We ran DFT-HSE06 on La₆MoO₁₂ (space group R-3) and found that its calculated direct band gap is 3.932 eV and its hole effective mass mh* harmonically averaged over directions is 2.617 mₑ.
We ran r2SCAN+rVV10 on a sheet of OsReO6 (+3.2% biaxial strain in its plane) and found that its net magnetic moment μ is 0.2 μB per atom.
We ran r2SCAN+D3(BJ) on C₂₀H₈S₂ (space group P2₁/c) and found that its volume per atom is 10 Å^3/atom. In the lab, it shows a volume of 10.75 Å³/atom (173 K, diffraction).
When Se₅Sn₅TeZn (space group Pmm2) is calculated with DFT-PBEsol, the ΔEf is -0.4 eV per atom.
We ran DFT-HSE06 on tantalum arsenide (space group Cmcm) and found that its calculated electronic band gap is 0.0 eV.
We ran MACE-MPA-0 (machine-learned potential) on La₂O₆PtZn (space group C2/m) and found that its bulk modulus is 139 GPa.
We ran DFT-PBEsol on Sc3HfCo4 (space group Pmmm) (+1.5% biaxial strain in the (001) plane) and found that its longest center-to-vertex distance in the Hf coordination polyhedron is 2.713 Å and its out-of-plane strain normal to (001) is -1.285 %.
We ran SevenNet-l3i5 (machine-learned potential) on TiNiSi-type CoGeMn and found that its ΔEf is -0.2 eV per atom.
We ran DFT-r2SCAN on InNi₂ (space group P-3m1) and found that its volume per atom is 14 Å^3/atom. In experiments on InNi2 (P63/mmc), the volume is 13.56 Å³/atom (diffraction).
We ran DFT-r2SCAN on Mg₃Si₂Y₂ (space group C2/m) and found that its calculated electronic band gap is 0.0 eV.
When ordered Sr₀.₅Ca₀.₅Se₂ (space group Cmmm) is calculated with DFT-PBEsol, the calculated electronic band gap is 0.0 eV.
When Al₅PdY (space group P4/mmm) is calculated with PET-OMat-S (machine-learned potential), the elastic tensor component C44 is 55.35 GPa, the isotropic Poisson ratio (VRH) is 0.235, the longitudinal sound velocity vl (polycrystalline) is 6.143 km/s, the S-wave velocity of the polycrystalline material is 3.614 km/s and the Debye temperature ΘD from the average sound velocity is 451.1 K.
When BaO₆RuSrTi (space group F-43m) (uniaxial [111] strain of +1.5%) is calculated with r2SCAN+D3(BJ), the calculated electronic band gap is 0.0 eV.
When NiV₁₁ (space group Immm) is calculated with DFT-PBEsol, the Debye temperature ΘD from the average sound velocity is 382.9 K.
When AlMg₂N₄Sb (space group Pmn2₁) (uniaxial [001] strain of +1.5%) is calculated with PBEsol+D3, the calculated electronic band gap is 1.7 eV.
We ran DFT-HSE06 on ordered Sn₀.₃₇₅Si₀.₆₂₅C (space group P3m1) (pressure: 1 GPa) and found that its N(E) within ~0.4 eV of EF is 0.134 states/eV per atom.
When chalcopyrite copper gallium sulfide (space group I-42d) is calculated with DFT-r2SCAN, the volume per atom is 19 Å^3/atom. As measured, CuGaS2 (I-42d) has a volume of 18.72 Å³/atom (diffraction).
When brookite titanium dioxide (uniaxial [100] strain of +1.5%) is calculated with DFT-PBEsol, the volume per atom is 11 Å^3/atom. As measured, unstrained TiO2 (Pbca) has a volume of 10.72 Å³/atom (diffraction).
When FeMn₂Ni₈Pt (space group Cm) (under biaxial strain of -0.8% in the (100) plane) is calculated with PET-OMat-S (machine-learned potential), the E_strained − E_unstrained is 1.709 meV atom⁻¹ and the mean biaxial stress (tension positive) is -2.937 GPa.
When Ga₂U (space group P6/mmm) is calculated with DFT-r2SCAN (remark: doubtful: the cell's symmetry or starting geometry may have kept it from a lower structure; without LO-TO splitting), the highest optical phonon frequency at Γ is 164 1/cm.
When ZnMg2S2Se (space group C2) is calculated with DFT-PBEsol, the volume per atom is 19 Å^3/atom.
When Au₃Cu₂Ge (space group Cmmm) is calculated with BEEF-vdW, the N(E) within ~0.2 eV of EF is 0.297 states/eV per atom.
When ordered ZnSiP₁.₅Sb₀.₅ (space group C2) is calculated with DFT (LDA), the volume per atom is 20 Å^3/atom.
When Au₅Ni₄ (space group C2/m) (spin polarisation off) is calculated with DFT-PBEsol, the ΔE relative to the ferromagnetic (FM) start is 2.89 meV per Ni atom.